PBEsol run on Hf₂MnAu₉ [P4/mmm, no. 123], same cell size and shape as Nb₂MnAu₉ (remark: doubtful) finished: average DOS within approximately ±0.4 eV of the Fermi level = 0.824 states/eV per atom
EAM (force field) run on WCo2Al [Fm-3m] finished: arithmetic mean of the Voigt and Reuss shear moduli = 40.01 GPa, E_Hill = 110.8 GPa, elastic stiffness constant C11 = 180.8 GPa, elastic stiffness constant C12 = 149.8 GPa, elastic stiffness constant C44 = 73.82 GPa, Poisson's ratio from the Hill-averaged bulk and shear moduli = 0.385
LDA run on Li₇Ag₂ [P3̄1m, no. 162] finished: compression modulus = 34 GPa
LDA run on C₆Cl₆ (hexachlorobenzene) [P2₁/c, no. 14], -0.5% equibiaxial strain in (100) (remark: doubtful) finished: conduction-band effective mass = 4.65 m₀
r²SCAN run on TaNbFe [Fmmm, no. 69] finished: V/N = 16 Å³ per atom
HSE06 run on Hf3ZrO2Te2 [P3m1] finished: average DOS within approximately ±0.2 eV of the Fermi level = 0.453 states/eV per atom
HSE06 run on Sn₃O₄ (tritin tetroxide) [P2₁/c, no. 14], -3% equibiaxial strain in (100) finished: calculated band-gap energy = 2.3 eV; vs experiment: Sn3O4 (P21/c): band gap = 2.61 eV (nanostructure, diffuse reflectance)
r²SCAN run on Ti2Pd3NiGe3 [Amm2], -2.25% biaxial strain in the (001) plane finished: longest Ni–neighbour distance in the first coordination sphere = 2.514 Å, out-of-plane strain normal to (001) = 2.350 %
PBEsol run on IrCo6Pt [P-6m2] finished: compression modulus = 242 GPa
SevenNet-0 (machine-learned potential) run on LaNi₁₂B₆ [R3̄m, no. 166] finished: V/N = 10 Å³ per atom; vs experiment: LaNi12B6 (Cmc21): volume = 10.37 Å³/atom (diffraction)
r²SCAN run on Ca₄AgSnN₂ [Amm2, no. 38] finished: cell length a = 4.963 Å, unit-cell parameter b = 3.547 Å, c-axis length = 19.41 Å, ρ_calc = 4.032 g/cm3, average nearest-neighbor distance = 2.487 Å
LDA run on Co₅Cu₃ [R3̄m, no. 166] (remark: doubtful: it includes the strain energy of another functional's geometry) finished: E_form = 0.2 eV per atom
PBEsol run on Sr₃Sc₂ZrO₉ [P3̄m1, no. 164] finished: E_form = -3.0 eV per atom
MACE-MPA-0 (machine-learned potential) run on Ni₃Cu₂Co₂ [C2/m, no. 12] finished: arithmetic mean of the Voigt and Reuss shear moduli = 86.26 GPa, E_Hill = 223.9 GPa, Poisson's ratio from the Hill-averaged bulk and shear moduli = 0.298, isotropic aggregate V_P = 5.797 km s⁻¹, transverse acoustic velocity v_T in polycrystalline form = 3.109 km s⁻¹, θ_D from the mean sound velocity = 462.1 K
DD-r2SCANH run on davemaoite (calcium metasilicate) [Pm3̄m, no. 221], pressurized to 3 GPa finished: calculated band-gap energy = 7.5 eV
EAM (force field) run on NiAl₅ [P3̄m1, no. 164] finished: lowest zone-center optical phonon frequency (negative if imaginary) = 61.78 cm^-1